Within PBEsol, MgZnTe2 [Pmc21] (+2.4% biaxial strain in the (100) plane) is found to have a lowest optical phonon at the zone centre (negative if imaginary) of 38.00 cm⁻¹, a mean electronic relative permittivity of 7.098 and a long-wavelength refractive index (mean over directions) of 2.664.

Within SCAN, HfHgS2 [R-3m] is found to have a volume of 27.4 Å³ per atom.

Within HSE06, Sn6Si3Ge [R3m] (+1% uniaxial strain along [11-20], other dimensions held) is found to have an energy relative to the unstrained cell of 1.139 meV/atom and a uniaxial stress, positive in tension of 1.241 GPa.

ScIn2AlN4 [R3m] (+2% biaxial strain in the (0001) plane) was studied in GW (G₀W₀@PBEsol), where its calculated smallest direct gap equals 2.375 eV.

Within LDA, TiSnPtS6 [R3] is found to have a volume of 19.6 Å³ per atom.

HgBe4Se2Te3 [R3m] was studied in r2SCAN, where its density equals 5.688 g/cm³, its mean distance to the nearest neighbour equals 2.398 Å, its lattice constant a equals 3.971 Å, its lattice constant c equals 49.86 Å and its mean distance from the Be site to its 4 nearest neighbours equals 2.403 Å.

KRbH2F4 [I422] was studied in vdW-DF2, where its shear modulus (Hill average) equals 15.46 GPa, its Young's modulus (Hill average) equals 40.30 GPa, its elastic constant C11 equals 54.98 GPa, its elastic constant C12 equals 30.68 GPa and its elastic constant C13 equals 21.34 GPa.

Within r2SCAN, K4Au4SeS3 [Pm] is found to have a hole mass (harmonic mean over directions) of 2.152 m_e, a highest zone-centre vibration of the computed cell of 330.5 cm⁻¹ and an energy of mixing from KAuS and KAuSe in the Pnma structure of 1.224 meV/atom.

Cd2MnI5Cl [Cm] (-1.5% uniaxial strain along [100]) was studied in rVV10 (remark: without LO-TO splitting), where its highest zone-center phonon frequency equals 195 cm⁻¹.

Within PET-OMat-S (machine-learned potential), ScAl5N6 [P-4m2] is found to have a volume of 11.3 Å³ per atom.

AgLiAl2Se4 [I-4] was studied in HSE06, where its density equals 4.192 g/cm³, its mean distance to the nearest neighbour equals 2.452 Å, its lattice constant a equals 5.944 Å, its lattice constant c equals 10.87 Å and its mean distance from Al to its 4 nearest neighbours equals 2.397 Å.

RuAl [I41/amd] was studied in HSE06 (remark: doubtful: it includes the strain energy of another functional's geometry), where its formation energy equals -0.42 eV per atom. In experiments on RuAl (Pm-3m), the formation enthalpy is -124 kJ/mol (give or take 0.017, by direct synthesis calorimetry).

Rh3Cu6In2Sn [C2/m] was studied in r2SCAN, where its mean distance from In to its 12 nearest neighbours equals 2.720 Å and its mean distance from Sn to its 12 nearest neighbours equals 2.715 Å.

ZnTlAlSeTe3 [P1] was studied in r2SCAN, where its volume equals 31.4 Å³ per atom.

Within r2SCAN, SnSi7 [Pm] (remark: doubtful: the gap is so narrow that the bands may be crossed or inverted) is found to have a calculated band gap of 0.14 eV.

Within HISS, Y2PtAu [P4/mmm] (on the lattice of Ca2PtAu) is found to have a calculated band gap of 0.00 eV.